1. Cu3Mo2Ni (P-6m2), on the lattice of Mo2Ru3Ni: DFT (PBEsol) calculated band gap 0.00 eV
2. monoclinic Cu2S3Si, +1.5% biaxial strain in the (001) plane: PBEsol+D3(BJ) calculated band gap 1.06 eV; vs expt.: unstrained Cu2S3Si (Cc): band gap = 2.56 eV (powder)
3. Na2AgNbO4 (I-42m): r2SCAN meta-GGA ρ 4.065 g/cm3, avg. NN distance r_NN 2.024 Å, lattice parameter a 5.033 Å, c lattice constant 10.02 Å, mean bond length between the Ag site and its 8 nearest neighbours 2.947 Å
4. PdTiZr (Cmcm): HSE06 hybrid DFT calculated band gap 0.00 eV
5. Zn4S3Te (R3m), -1.5% uniaxial strain along [0001]: PET-OMAD-S (machine-learned potential) lowest zone-center optical phonon frequency (negative if imaginary) 39.03 1/cm
6. S2SnZn (C2/m): r2SCAN meta-GGA average volume per atom 20.7 Å3/atom
7. AuGaMg2Se4 (I-42m), at 4 GPa: HSE06 hybrid DFT calculated smallest direct gap 2.095 eV
8. Mg3S2Te2Zn (Pmm2): rSCAN (remark: doubtful: it includes the strain energy of another functional's geometry) enthalpy of formation -1.15 eV/atom